revPBE+D3(BJ) gives 2H-SnS₂ in P-3m1 a volume of 21.5 Å^3/atom.

Experiment gives BiI (C2/m) a band gap of 0.14 eV (ARPES on cleaved). rVV10 gives Te substituting for I (site 2 of 2) in beta-BiI in C2/m (1 in 12) a calculated widest band gap in the vicinity of the Fermi level of 0.310 eV and a calculated energy gap between occupied and unoccupied states of 0.000 eV.

PET-OMat-S (machine-learned potential) predicts that NiFe₃Sb₃As₅ in Pm has a bulk elastic modulus of 99 GPa.

PBEsol+D3(BJ) gives the (010) face of Al₃GaPAs₃ in Cm (10.0 Å thin film) (remark: doubtful: it includes the strain energy of another functional's geometry) an E_surf of 1.10 J/m^2.

r²SCAN gives the (110) face of copper telluride (CuTe) in Fm-3m (5.7 Å thin film) a density of states within about 0.2 eV of the Fermi energy of 0.730 states/eV per atom.

rVV10 gives MoTe₄Br in P-1 a volume of 31.2 Å^3/atom.

HSE06@PBE gives the (001) surface of Na2S in Pnma (8.3 Å film) a conduction band minimum below the vacuum level of 1.69 eV.

Experiment gives SnO (P4/nmm) an electron affinity of 3.8 eV (printed film about 4 nm thick, UPS). PBE+D3(BJ) predicts that a free-standing 2D crystal of tin oxide (SnO) in Pmn2₁ (1-layer) has a conduction band minimum below the vacuum level of 2.85 eV.